Computed values

In2Al4As5Sb in No. 156, P = 8 GPa by PET-OMat-S (machine-learned potential) => volume 24 Å³ per atom
GdBi2O4Cl in No. 123, (001)-plane biaxial strain: -1% by MACE-MPA-0 (machine-learned potential) => volume 17 Å³ per atom; vs experiment: unstrained GdBi2O4Cl (P4/mmm): volume 16.75 Å³/atom (diffraction)
ordered Cd0.5Zn0.5GeO2 in No. 44 by rev-vdW-DF2 => volume 14 Å³ per atom
purple plague (AuAl2) in No. 225 by MACE-MPA-0 (machine-learned potential) => volume 19 Å³ per atom; vs experiment: volume 18.00 Å³/atom (diffraction)
LaBiO4 in No. 15, uniaxially strained by -1% along [010] by DFT-HSE06 => volume 15 Å³ per atom
HRhS2 in No. 31, (010)-plane biaxial strain: +1.6% by DFT (LDA) => volume 15 Å³ per atom
ScVFe2C in P4/mmm by DFT-r2SCAN (remark: doubtful: a missing or small moment may come from starting with too little spin, or none) => volume 12 Å³ per atom
Y5SiS4 in I4/m by DFT-PBEsol => volume 21 Å³ per atom
Pt3In in No. 139 by rev-vdW-DF2 => volume 17 Å³ per atom; vs experiment: Pt3In (Pm-3m): volume 15.86 Å³/atom (diffraction)
Y2Ni4AlSi3 in No. 115, (001)-plane biaxial strain: +0.8% by PET-OMat-S (machine-learned potential) => volume 15 Å³ per atom
BaSrPt2Al3 in No. 8 by DFT-PBEsol => volume 23 Å³ per atom
ZnAlPSe in R3m by WC => volume 22 Å³ per atom